Pt₃Ta (No. 59), (100)-oriented surface | DFT (r2SCAN) | surface energy per unit area 2.00 J/m²
YHfN2 (R-3m), interstitial He | DFT (r2SCAN) | binding energy of an extra helium atom to the host lattice -3.10 eV | relaxation volume of one He interstitial 4.5 Å3 | change in total magnetic moment of the cell on adding one He atom 0.00 μ_B
Ni₄Cu₃LaO₁₂ (No. 204), (100)-oriented surface | DFT (r2SCAN) | surface energy per unit area 1.49 J/m²
MoAl2 (Cmcm), face: (0 1 0) | DFT (r2SCAN) | E_surf of the energetically most favourable (010) termination 1.83 J/m² | (010) work function for the energetically most favorable termination 4.38 eV
TiHf₃C₄ (No. 166), (011̄8)-oriented surface | RPBE | RPBE ΔE_ads(*C) 1.32 eV
Sc4SiTe3 (P2/c) | hybrid DFT (HSE06) | computed energy band gap 0.00 eV
MgAg₂SiS₄ (No. 121) | r2SCAN+rVV10 | ΔEf -0.75 eV/atom
BeZnTe₂ (No. 115) | r2SCAN+rVV10 | crystallographic density Dx 5.43 g cm⁻³ | signed distance to the hull of all other phases (positive above) 18 meV atom⁻¹ | energy of cohesion 3.12 eV/atom
HgAg₂SiTe₄ (No. 121) | G0W0 with spin-orbit coupling | computed energy band gap 0.43 eV
Sc2NH (P3m1), (0001) surface | DFT (PBEsol) | surface energy per unit area 1.00 J/m²
defect chalcopyrite Al₂ZnSe₄ | r2SCAN+rVV10 | average volume per atom 23.8 Å3/atom; vs observed: volume = 23.58 Å³/atom (diffraction)
MgZr5N6 (C2/m) | DFT (r2SCAN) | modulus of elasticity in shear 164 GPa | Young's modulus of elasticity 403 GPa
ZnCd₈Hg₃S₁₂ (No. 1) | HSEsol | net spin moment 0.00 μB/atom
Y3SnTe2 (C2/c) | DFT (r2SCAN) | net spin moment 0.00 μB/atom
two-layer pseudowollastonite (CaSiO3) (C2/c), neutral O vacancy, O-rich | DFT (r2SCAN) | formation energy E_f 5.59 eV
Mg₇La₂ (No. 166) | r2SCAN+rVV10 | modulus of elasticity in shear 22 GPa | Young's modulus of elasticity 55 GPa
Hf₂LiNa₃S₆ (No. 12), (021)-oriented surface | DFT (r2SCAN) | surface energy per unit area 0.49 J/m²
Pd₂MgTb₂ (No. 127), (201)-oriented surface | RPBE | RPBE ΔE_ads(*O) -2.66 eV
Al₂Mg₄La (No. 65) | DFT (r2SCAN) | incompressibility 49 GPa
Ga₂TeSe₂ (No. 9) | the study of doping limits (r2SCAN+rVV10, against HSE06's band edges) | EF − EV at the p-type doping limit -0.34 eV | n-type doping limit below the conduction band minimum 0.14 eV | max(n-type doping limit below CBM, p-type doping limit above VBM) 0.14 eV
Ga₈LuGd₇O₂₄ (No. 8) | DFT (r2SCAN) | incompressibility 198 GPa
Ti₂Ba₃O₇ (No. 139), ion: O, by: vacancy, directions: 3 | HSE06 (on a learned potential's structures, which DFT didn't relax again where its forces were small, with any size correction from that potential's own relaxations, and in HSE06's lattice) (remark: here with no correction for the supercell's size) | HSE06 hybrid-functional 3D percolation barrier for oxygen vacancy hopping 2.36 eV
USr₆O₈ (No. 225) | DFT (r2SCAN) | average volume per atom 18.0 Å3/atom
Hg₄SeS₃ (No. 31), (110)-oriented surface | DFT (r2SCAN) | ionisation energy 5.61 eV
In₅Co₂Zr₂Hf₂ (No. 55) | DFT (r2SCAN) | largest site-resolved magnetic moment 1.31 μ_B | μ0M 0.00 T | abs(P(EF)) 0.00 % | energy by which FM order is favored over the best competing order -70.8 meV per magnetic atom
InCu₂Sc₂ (No. 127) | DFT (r2SCAN) | crystallographic density Dx 6.16 g cm⁻³ | signed distance to the hull of all other phases (positive above) -36 meV atom⁻¹ | energy of cohesion 4.07 eV/atom | total DOS at the Fermi energy 0.69 per eV per atom
Li2In (Cmcm) | DFT (r2SCAN) | incompressibility 30 GPa
Zn₃Ni₃As₄O₁₆ (No. 14), neutral O monovacancy (V_O), oxygen chemical potential at its upper limit | r2SCAN+U | formation energy E_f 2.11 eV
Al₈Ag₇KO₁₆ (No. 187) | hybrid DFT (HSE06) | computed SOC-corrected band gap 2.78 eV | crystallographic density Dx 5.85 g cm⁻³ | signed distance to the hull of all other phases (positive above) 69 meV atom⁻¹
Mo₅Cu₄O₁₇ (No. 2) | r2SCAN+U | crystallographic density Dx 5.26 g cm⁻³ | signed distance to the hull of all other phases (positive above) 16 meV atom⁻¹
Au₂Mg₅ (No. 72) | DFT (r2SCAN) | modulus of elasticity in shear 24 GPa | Young's modulus of elasticity 65 GPa
Sn₃Ti₁₂GeO₃₂ (No. 5) | r2SCANh | computed SOC-corrected band gap 3.69 eV | crystallographic density Dx 5.06 g cm⁻³ | signed distance to the hull of all other phases (positive above) 29 meV atom⁻¹